According to DFT-LDA, orthorhombic GeSe has a calculated electronic band gap of 0.62 eV. Measurements on it find a band gap of 1.14 eV (orthorhombic, single crystal).
According to GGA-PBEsol, the SnGe₄Si(010) surface (Imm2) (8.2-Å-thick slab passivated with hydrogen) has a surface energy γ relative to the bulk crystal and gas-phase H₂ of 0.345 J m-2.
At the GGA-PBE level, a neutral As vacancy (next to 4 Ga) in Ga5AlAs6 (C222) (24-atom cell) shows a calculated largest spacing between adjacent energy levels near the Fermi level of 0.392 eV and a calculated HOMO-LUMO gap of 0.000 eV.
According to PBE+D3(BJ), the MgGeAs₂(010) surface (Pna2₁) (film thickness 8.4 Å) (remark: doubtful: it includes the strain energy of another functional's geometry) has a γ_surf of 0.69 J m-2.
At the PBE+D3(BJ) level, ordered In₀.₅Ga₀.₅S (P3m1) shows a C13 of 12.08 GPa, a C33 of 38.46 GPa and a C44 of 11.12 GPa.
At the SevenNet-0 (machine-learned potential) level, rock-salt ScN (Fm-3m) shows a longitudinal sound velocity vl (polycrystalline) of 8.560 km s⁻¹, a transverse elastic wave velocity in the polycrystal of 4.848 km s⁻¹ and a Debye temperature from elastic constants of 711.5 K. As measured, ScN (Fm-3m) has a Debye temperature of 721 K.
At the r²SCAN level, Ag₃NaGe₂S₆ (P1) (remark: doubtful) shows a mh* (harmonic average over directions) of 3.146 m0.
According to GGA-PBE, a neutral missing Ge atom (v_Ge) (site 4 of 6) in SnSi₅Ge₆ (P3m1) (36-site supercell, all Δμ = 0 relative to the elemental phases) has a formation energy of 2.55 eV.
According to LAK, In₃Lu (Pm3̄m) (remark: doubtful) has a DOS near EF (about ±0.4 eV) of 0.346 states/eV per atom.
According to r²SCAN, HfBaCCl (R3m) has a DOS near EF (about ±0.4 eV) of 0.336 states/eV per atom.
At the GGA-PBEsol level, MnCoCTe (Pmn2₁) shows an average volume per atom of 13.6 Å³ per atom.
According to r²SCAN, a neutral missing Li atom (v_Li) (9-fold site) in BiLi₃ (P6₃/mmc) (Li-rich environment, 24 atoms per supercell) (remark: doubtful: it includes the strain energy of another functional's geometry) has a formation energy of 1.48 eV.